Simulation summary

crystal  symmetry  case  method  remark  result  measured
orthorhombic ordered Ga<sub>0.8</sub>Al<sub>0.2</sub>P<sub>0.4</sub>As<sub>0.6</sub>  Imm2  -  evGW0@r2SCAN  -  computed E<sub>g</sub> (direct) 2.017 eV  -
tetragonal intermetallic PtInGa  P4/nmm  -  HSE  -  DOS within ~0.2 eV of E<sub>F</sub> 0.329 states/eV per atom  -
tetragonal intermetallic NbVAu<sub>8</sub>Ag<sub>2</sub>  P4/mmm  -  GGA-PBEsol  -  volumetric mass density 16.19 g cm⁻³; ⟨d<sub>NN</sub>⟩ 2.814 angstrom; a-axis lattice constant 2.845 angstrom; unit cell dimension c 24.52 angstrom; mean distance between the vanadium site and the 12 closest atoms 2.763 angstrom  -
CoNb2O6  C2/m  -  PBE0  -  computed bandgap energy 4.92 eV  -
orthorhombic intermetallic PtZn<sub>7</sub>Ni  Fmm2  on the lattice of PtZn7Ag  r²SCAN  -  elastic Debye temperature θ<sub>D</sub> 233.4 K  -
orthorhombic intermetallic Ni<sub>3</sub>Au<sub>2</sub>AgPb<sub>2</sub>  Amm2  -  GGA-PBEsol  -  DOS within ~0.2 eV of E<sub>F</sub> 0.725 states/eV per atom  -
triclinic C<sub>16</sub>H<sub>4</sub>F<sub>6</sub>P<sub>2</sub>S<sub>2</sub>  P-1  -  HSE06+D3(BJ)  -  computed bandgap energy 2.14 eV  -
C7H9NO6S  P-1  at 1.5 GPa  LMBJ  -  computed E<sub>g</sub> (direct) 3.671 eV  -
TaNb2MoC4  Cm  +5.4% shear strain between [100] and [010]  HSE  -  computed bandgap energy 0.00 eV  -
K3Tl2Br5  I4/mmm  -  GW (G0W0 from r2SCAN)  -  computed bandgap energy 4.36 eV  -
A15 V<sub>3</sub>Sn  Pm-3n  -  WC  doubtful: the average over energy may be far from the value at the Fermi level itself, and can even change the other way  DOS within ~0.2 eV of E<sub>F</sub> 1.613 states/eV per atom  -
L12 PdCu<sub>3</sub>  Pm-3m  -2% uniaxial strain along [001]  PET-OMAD-S (machine-learned potential)  -  elastic strain energy 1.184 meV atom⁻¹; uniaxial tensile stress (negative in compression) -1.460 GPa  -
CaZrSeO6  P312  on the lattice of CaZrTeO6  r²SCAN  -  arithmetic mean of the Voigt and Reuss shear moduli 45.38 GPa; polycrystalline Young's modulus (Hill) 114.8 GPa; elastic tensor component C<sub>11</sub> 213.7 GPa; elastic tensor component C<sub>12</sub> 97.21 GPa; elastic tensor component C<sub>13</sub> 28.98 GPa  -
rhombohedral In<sub>3</sub>Ga<sub>4</sub>SbAs<sub>6</sub>  R3m  +2% biaxial strain in the (0001) plane  r²SCAN  -  ε<sub>⊥</sub> (normal to the (0001) plane) -1.004 %  -
triclinic C<sub>10</sub>H<sub>6</sub>N<sub>2</sub>O<sub>4</sub>  P-1  -  rVV10  -  atomic volume 9.9 Å^3/atom  volume 10.78 Å³/atom (diffraction)
AgAlS2  P3m1  +1.5% shear strain between [1-100] and [0001]  DFT-LDA  -  computed E<sub>g</sub> (direct) 1.885 eV  unstrained AgAlS2 (chalcopyrite, I-42d): band gap 3.13 eV